Calculated properties

MoSeTe (space group P-6m2)
functional: PBE+D3(BJ)
lattice constant a: 3.379 Å
lattice constant c: 13.18 Å

CuNiSn8 (space group C222)
functional: DFT-PBE
volume: 24 Å³ per atom

3R-MoTe2 (space group R3m), sheet, 1 layer
functional: DFT (LDA)
ionization potential: 5.1 eV
experiment: MoTe2 (P63/mmc): ionisation energy 4.9 eV ((0001) face, photoemission)

TiRuO4 (010) surface (space group #65), 13.3 Å film
functional: revPBE
work function: 5.7 eV

LiZrSiP (100) surface (space group #129), 7.1 Å film
functional: DFT (LDA)
work function: 4.2 eV

Ge4Si (100) surface (space group #12), 17.2 Å film, hydrogen-capped
functional: DFT-PBEsol
electron affinity: 3.8 eV

InGaAlSb3 (100) surface (space group #44), 8.9 Å film
functional: DFT-PBEsol
mean distance to the nearest neighbour: 2.681 Å
distance between the film's outermost nuclei: 7.302 Å
shortest distance between two atoms: 2.627 Å

zinc blende indium phosphide (110) surface, 8.3 Å film
functional: PW91
electron affinity: 4.0 eV
experiment: electron affinity 4.4 eV ((110) face, derived from the photoelectric threshold)

Sr2SeS (space group #123), Sb replacing Se, 1 in 8
functional: DFT-PBE
substitution energy: 3.7 eV

In2Ga2AlP5 (space group #8), neutral P vacancy (next to 1 Al, 2 Ga and 1 In), 30-atom cell
functional: DFT (LDA)
calculated widest gap near the Fermi level: 0.565 eV
calculated gap between filled and empty levels: 0.000 eV

PdAuSn8 (010) surface (space group #21), 11.8 Å film
functional: DFT-PBE
surface energy: 0.3 J/m²

pyrite-type CdS2 (001) surface, 6.3 Å film
functional: DFT-PBEsol
surface energy: 0.3 J/m²

Pt3NiAl6 (11-20) surface (space group #156), 8.3 Å film
functional: DFT-PBEsol
mean distance to the nearest neighbour: 2.478 Å
distance between the film's outermost nuclei: 6.362 Å
shortest distance between two atoms: 2.388 Å

cubic barium stannate (space group #221)
functional: MACE-MPA-0 (machine-learned potential)
shear modulus (Hill average): 83.00 GPa
Young's modulus (Hill average): 206.1 GPa
elastic constant C11: 246.7 GPa
elastic constant C12: 76.05 GPa
elastic constant C44: 81.51 GPa
experiment: shear modulus 99.9 GPa (polycrystal, 95% dense, ultrasonic pulse-echo), Young's modulus 244 GPa (ceramic, 298 K, 95% dense)

tetradymite-type Sb2SeTe2, Bi replacing Te, 1 in 14
functional: PBE+D3(BJ)
remark: doubtful
substitution energy: 0.7 eV

Cs2ZrI6 (space group Fm-3m), Ba substituting for Cs, 25% Ba
functional: DFT-PBEsol
calculated widest gap near the Fermi level: 1.861 eV
calculated gap between filled and empty levels: 0.000 eV

zinc blende cadmium telluride (110) surface, 6.8 Å film
functional: DFT-r2SCAN
calculated smallest direct gap: 1.909 eV
experiment: bulk CdTe (sphalerite, F-43m): band gap 1.5 eV (at Γ)

CdHgSTe (space group #156)
functional: SevenNet-l3i5 (machine-learned potential)
remark: without LO-TO splitting
highest zone-center phonon frequency: 239 cm⁻¹

sulvanite copper niobium selenide
functional: DFT-PBE
mean electron effective mass: 1.10 electron masses

CaZrSi2 (space group #38)
functional: DFT-r2SCAN
calculated band gap: 0.0 eV

MgZnTe2 (space group P3m1), (11-20) surface, 6.7 Å film
functional: DFT-PBE
ionization potential: 5.6 eV

BaSeS (010) surface (space group #9), 9.9 Å film
functional: DFT-PBE
ionization potential: 4.4 eV

SnSi3O8 (space group C2/m), neutral Si vacancy (site 2 of 2), 48-atom cell, from the pure elements
functional: vdW-DF-cx
remark: doubtful: it includes the strain energy of another functional's geometry
formation energy: 13.5 eV

wurtzite copper(I) iodide (10-10) surface, 3.7 Å film
functional: PBE+D3
surface energy: 0.3 J/m²

PbNi3SnS2 (space group #166), Ga replacing Pb, 1 in 4
functional: DFT-r2SCAN
remark: doubtful
density of states within about 0.4 eV of the Fermi level: 0.477 states/eV per atom

GeSiO4 (001) surface (space group #14), 7.0 Å film
functional: HSE06@PBE
calculated band gap: 4.8 eV

alpha-HAlO2 (010) surface, 7.1 Å film
functional: DFT (LDA)
remark: doubtful: it includes the strain energy of another functional's geometry
surface energy: 2.1 J/m²
experiment: HAlO2 (boehmite, Cmcm): mean surface energy 0.5 J/m² (surface enthalpy)

RuCuAl4 (space group #123), neutral Ru vacancy, 24-atom cell, from the pure elements
functional: PET-OMAD-S (machine-learned potential)
formation energy: 2.3 eV

Pt2SiGe (space group #26)
functional: DFT-PBE
density of states within about 0.4 eV of the Fermi level: 0.266 states/eV per atom
energy of mixing from PtSi and PtGe in the Pnma structure: 14.05 meV/atom

β-cobalt, neutral vacancy, 27-atom cell, from the pure elements
functional: DFT-PBEsol
formation energy: 2.0 eV
experiment: Co (fcc, Fm-3m): vacancy formation energy 1.25 eV (polycrystal, 833 to 1333 K, inferred from quenched-in internal friction, attribution to single vacancies uncertain, quenching)

RuPd (space group #123)
functional: DFT-PBE
resistivity times mean free path, ρλ (mean over directions): 4.118 10⁻¹⁶ Ω m²
resistivity times mean free path, ρλ (in the basal plane): 4.582 10⁻¹⁶ Ω m²
resistivity times mean free path, ρλ (along c): 3.425 10⁻¹⁶ Ω m²
energy of mixing from Pd and Ru in the Fm-3m structure: 221.9 meV/atom
Poisson's ratio (Hill average): 0.296
longitudinal speed of sound in a polycrystal: 5.684 km/s

Sn3Ge5 (space group #160), neutral F interstitial, 32-atom cell
functional: DFT-PBEsol
largest shift of a host atom: 0.060 Å